SnGeO4 in Cmmm (-0.8% uniaxial strain along [100]) was studied in SCAN, where its theoretical lowest direct bandgap equals 1.204 eV. wurtzite AlN in P63mc (-0.5% uniaxial strain along [0001]) was studied in HSE06@PBE, where its theoretical lowest direct bandgap equals 5.533 eV. Experiment gives unstrained AlN (wurtzite, P63mc) a band gap of 6.2 eV (298 K). Zn2Cd2SeSTe2 in P3m1 was studied in DFT (PBEsol), where its theoretical lowest direct bandgap equals 0.601 eV. β-NaS in P63/mmc (-0.5% biaxial strain in the (0001) plane) was studied in HSE06@PBE, where its theoretical lowest direct bandgap equals 2.339 eV. An ultrathin sheet of HfSe2 (on the lattice of TiSe2) was studied in DFT (r2SCAN), where its theoretical lowest direct bandgap equals 1.505 eV. BiSbSe2I2 in Pmn21 was studied in HSE06@PBE, where its theoretical lowest direct bandgap equals 2.030 eV. Within HSE06@PBE, Cs2SeBr6 in Fm-3m (+2.4% uniaxial strain along [111], other dimensions held) is found to have a theoretical lowest direct bandgap of 3.142 eV. Within GW (G0W0@PBE), Al4YBN6 in P3m1 (at 12 GPa) is found to have a theoretical lowest direct bandgap of 3.901 eV. Within DFT (PBEsol), rutile SnO2 in P42/mnm (+1% biaxial strain in the (001) plane) is found to have a theoretical lowest direct bandgap of 1.040 eV. In experiments on unstrained SnO2 (P42/mnm), the optical gap is 3.63 eV (powder, diffuse reflectance). Ge2HfTiO6 in P4/mmm was studied in DFT (r2SCAN), where its theoretical lowest direct bandgap equals 2.011 eV. Within GW (G0W0@PBE), GaN in Fmm2 is found to have a theoretical lowest direct bandgap of 2.767 eV. In experiments on GaN (2H, P63mc), the band gap is 3.39 eV (direct). Zn2MgO3 in Imm2 (at 20 GPa) was studied in HSE06@PBE, where its theoretical lowest direct bandgap equals 3.663 eV. As measured, Zn2MgO3 (alloy, P63mc) has a band gap of 3.99 eV (film, optical transmission). Within vdW-DF2, InGa2B3N6 in P3m1 (at 3 GPa) is found to have a theoretical lowest direct bandgap of 0.726 eV. Within hybrid DFT (HSE06), 2H-ScCuO2 in P63/mmc (on the lattice of CuInO2) is found to have a theoretical lowest direct bandgap of 3.862 eV. Experiment gives unstrained ScCuO2 (3-layer polytype, R-3m) an optical gap of 3.88 eV (powder, UV-vis absorption spectra). Al2PAs in R3m (+4.5% biaxial strain in the (0001) plane) was studied in GW (G0W0@PBE), where its theoretical lowest direct bandgap equals 2.102 eV. Within hybrid DFT (HSE06), LiNaSb2Se4 in Pmm2 (+2% uniaxial strain along [001]) is found to have a theoretical lowest direct bandgap of 0.571 eV.